Simulation summary

GaP in R-3m, +0.5% biaxial strain in the (11-20) plane
functional: GGA-PBEsol
remark: doubtful
relative permittivity ε_r (electronic contribution, averaged over directions): 12.73
mean long-wavelength refractive index: 3.568
measured: unstrained GaP (F-43m): electronic permittivity = 9.075 (single crystal), refractive index = 3.2 (optical region)

Pb2TaSnO6 in P4/mmm
functional: MACE-MPA-0 (machine-learned potential)
remark: without LO-TO splitting
maximum zone-center phonon frequency (no LO-TO splitting): 548 cm-1

ZrSiO4 in P63mc, No. 186, +3% biaxial strain in the (0001) plane
functional: GGA-PBEsol
lattice parameter a: 6.004 Å
lattice parameter c: 9.131 Å
D_calc: 2.135 g/cc
mean nearest-neighbour (NN) spacing: 1.684 Å
strain along the (0001) plane normal: -3.809 %
measured: unstrained ZrSiO4 (zircon, I41/amd): density = 4.69 g/cm³ (high type)

PtZr in Pm-3m, No. 221
functional: GGA-PBE
atomic volume: 18.9 A^3/atom
measured: volume = 18.13 Å³/atom (diffraction)

PdCoB2 in Pmn21, No. 31
functional: PET-OMat-S (machine-learned potential)
ΔH_f: -0.15 eV atom⁻¹

ZnTeCl in P21/m
functional: r2SCAN+D3(BJ)
remark: doubtful
electronic DOS in a window of about ±0.2 eV centered on the Fermi energy: 0.138 states/eV per atom

WMoO6 in Imma, No. 74
functional: GGA-PBEsol
atomic volume: 13.9 A^3/atom

RbAg2I3 in Cmcm, No. 63
functional: GGA-PBEsol
CBM effective mass: 0.25 m_e

Sn5SiGe6 in P31m, No. 157, +3% shear strain between [1-100] and [11-20]
functional: r²SCAN
strain energy E_s: 2.900 meV atom⁻¹
shear stress: 1.190 GPa

Lu2GaP3 in P-6m2
functional: LDA
atomic volume: 18.9 A^3/atom

MoTe2, 2D form, +3% biaxial strain in its plane
functional: GGA-PBEsol
mean nearest-neighbour (NN) spacing: 2.724 Å
vertical distance between the top and bottom atoms: 4.029 Å
smallest first-neighbour distance of tellurium: 2.680 Å
maximum first-shell bond length around tellurium: 2.848 Å

GeSi5C5Sn in P3m1, No. 156, -1% biaxial strain in the (0001) plane
functional: PET-OMat-S (machine-learned potential)
atomic volume: 12.6 A^3/atom

HfPd5 in F-43m, No. 216
functional: PET-OMat-S (machine-learned potential)
atomic volume: 16.5 A^3/atom

CdCr2S4 thiospinel, spins alternating (001) planes
functional: vdW-DF-cx
atomic volume: 18.8 A^3/atom
measured: CdCr2S4 (Fd-3m): volume = 19.05 Å³/atom (diffraction)

CdHgAsCl in P3m1, No. 156, at 0.5 GPa
functional: PET-OMAD-S (machine-learned potential)
atomic volume: 29.1 A^3/atom

CrNbSe4, 2D form
functional: HSE06
remark: doubtful: this k-mesh is coarse for a metal
workfunction: 5.32 eV

NiCoAl5 in R3m, No. 160
functional: GGA-PBEsol
D_calc: 4.339 g/cc
mean nearest-neighbour (NN) spacing: 2.533 Å
lattice parameter a: 2.756 Å
lattice parameter c: 44.06 Å
average Co-site bond length (12 nearest neighbors): 2.600 Å

BaGaGeH in P3m1, No. 156
functional: PBE+D3
remark: doubtful: the gap is so narrow that the bands may be crossed or inverted
theoretical band-gap energy: 0.02 eV

Ti5SnAs6 in C2/m, No. 12
functional: SevenNet-0 (machine-learned potential)
ΔH_f: -0.72 eV atom⁻¹

In2Ga3AlSb6 in P3m1, No. 156, +3% shear strain between [1-100] and [11-20]
functional: GGA-PBE
mean nearest-neighbour (NN) spacing: 2.716 Å
smallest first-neighbour distance of gallium: 2.685 Å
maximum first-shell bond length around gallium: 2.752 Å

HfSSe in P3m1
functional: PBE+D3(BJ)
B_0: 38 GPa

Na6CrP4 in P63mc
functional: GGA-PBE
atomic volume: 22.7 A^3/atom

fluorite-type PtSn2, -1.6% biaxial strain in the (001) plane
functional: GGA-PBEsol
D_calc: 10.83 g/cc
mean nearest-neighbour (NN) spacing: 2.783 Å
smallest first-neighbour distance of tin: 2.783 Å
maximum first-shell bond length around tin: 2.783 Å
strain along the (001) plane normal: 1.979 %

NbTaCSi in R3m, No. 160, at 10 GPa
functional: GGA-PBEsol
electronic DOS in a window of about ±0.2 eV centered on the Fermi energy: 0.656 states/eV per atom
average band velocity magnitude at E_F: 5.174 10⁵ m/s

monoclinic Cu2SnS3, -3.6% uniaxial strain along [010]
functional: GGA-PBEsol
lattice parameter a: 6.695 Å
b: 11.01 Å
lattice parameter c: 6.728 Å
D_calc: 4.901 g/cc
mean nearest-neighbour (NN) spacing: 2.286 Å
smallest first-neighbour distance of tin: 2.404 Å
measured: Cu2SnS3 (Cc): a = 6.653, b = 11.537, c = 6.665 Å (single crystal, single-crystal X-ray diffraction, on the paper's own axes); unstrained Cu2SnS3 (monoclinic, Cc): density = 4.708 g/cm³ (single crystal, X-ray density)

FeCoPtNi in Pmmm, +2% biaxial strain in the (001) plane, other dimensions held
functional: GGA-PBE
electronic DOS in a window of about ±0.2 eV centered on the Fermi energy: 0.761 states/eV per atom
average band velocity magnitude at E_F: 3.506 10⁵ m/s
spin polarisation near the Fermi level: -55.51 %
largest single-site spin moment (m_max): 2.949 μB
strain energy E_s: 12.93 meV atom⁻¹
mean in-plane stress σ_∥ (positive = tensile): 8.234 GPa

high quartz (SiO2), +1% uniaxial strain along [0001]
functional: GGA-PBE
remark: without LO-TO splitting
maximum zone-center phonon frequency (no LO-TO splitting): 1161 cm-1
measured: unstrained SiO2 (rutile (stishovite), P42/mnm): highest zone-centre phonon = 967 cm⁻¹ (Raman scattering)

CdFe2TiO6 in R3, No. 146
functional: PBE+U
largest single-site spin moment (m_max): 4.250 μB

Si3CSn2 in P3m1, +4.5% biaxial strain in the (0001) plane, other dimensions held
functional: r²SCAN
remark: doubtful: the average over energy may be far from the value at the Fermi level itself, and can even change the other way
electronic DOS in a window of about ±0.2 eV centered on the Fermi energy: 0.079 states/eV per atom

TaV2MoO6 in R3, No. 146
functional: GGA-PBE
remark: doubtful
lattice parameter a: 5.006 Å
lattice parameter c: 15.15 Å
D_calc: 7.195 g/cc
mean nearest-neighbour (NN) spacing: 2.037 Å

WC-type NbN in P-6m2, +0.75% biaxial strain in the (11-20) plane
functional: SevenNet-l3i5 (machine-learned potential)
remark: without LO-TO splitting
maximum zone-center phonon frequency (no LO-TO splitting): 526 cm-1

Sn2SiGeSe8, 2D form, +4.8% biaxial strain in its plane
functional: GGA-PBE
mean nearest-neighbour (NN) spacing: 2.614 Å
vertical distance between the top and bottom atoms: 3.001 Å
smallest first-neighbour distance of tin: 2.760 Å
maximum first-shell bond length around tin: 2.796 Å